Formula  Symmetry  Case  Method  Remark  Average volume per atom [Å3/atom]  lab value
In2Se  P-3m1  -  r2SCAN+rVV10  -  27.0  -
PtCo3Ga4  R3  (0001)-layered antiferromagnetic order  PBEsol  -  12.7  -
AgAuCl4  C2/m  -  PET-OMAD-S+D3(BJ) (machine-learned potential)  -  23.6  AgAuCl4 (C2/c): volume 24.88 Å³/atom (diffraction)
In7P5As2  I-4m2  -  PET-OMAD-S (machine-learned potential)  -  26.2  -
Sn4Si3Ge  P3m1  +1.5% biaxial strain in the (0001) plane  r2SCAN  -  28.1  -
Zr3GeP  Cmcm  -  PET-OMAD-S (machine-learned potential)  -  19.6  -
SnZn5S2Se4  C2/m  -  PET-MAD-S 1.6 (machine-learned potential)  -  20.8  -
ZrTe2  P-3m1  -  PET-OMAD-S (machine-learned potential)  -  28.6  -
Bi2O2S  Pnnm  P = 6 GPa  r2SCAN  -  16.8  -
PbBeSTe  I-4m2  -  SevenNet-l3i5 (machine-learned potential)  -  25.0  -
In2NBi  P3m1  -  SevenNet-l3i5 (machine-learned potential)  -  24.3  -
kyanite (Al2SiO5)  -  under uniaxial strain of +1.5% in the [010] direction  r2SCAN  -  9.2  unstrained Al2SiO5 (P-1): volume 9.19 Å³/atom (diffraction)
Sr5CaHg4  P4/mmm  -  PBEsol  -  33.2  -
Cd3SeTe2  Immm  -  PBEsol  -  25.5  -
KGaGeO4  I-4  -  PBEsol+D3(BJ)  -  15.2  -
MnNi10  C2/m  under uniaxial strain of +2.4% in the [010] direction  SevenNet-0 (machine-learned potential)  -  10.9  -
Hf2CN  C2/m  at 4.5 GPa  PBEsol  -  11.6  -
Al3N2As  I-4m2  -1.5% isotropic strain within the (001) plane  TM  -  13.5  -
Mn2Ru5RhGa4  Cm  +1% isotropic strain within the (010) plane  r2SCAN  not the ground state  13.6  -
CaMoSe4  I41/a  -  r2SCAN  -  27.9  -
CBr2Se4  Pna21  under uniaxial strain of +1.5% in the [010] direction  HSE06+D3  -  29.1  unstrained CBr2Se4 (Pna21): volume 26.82 Å³/atom (diffraction)
YIrAgAl5  C2/m  under uniaxial strain of +2% in the [010] direction  r2SCAN+D3(BJ)  -  18.0  -
Fe3ZnCd2  P4/mmm  -  PBEsol  -  14.2  -
RuNiAl  Cmcm  -  PBEsol  -  12.5  -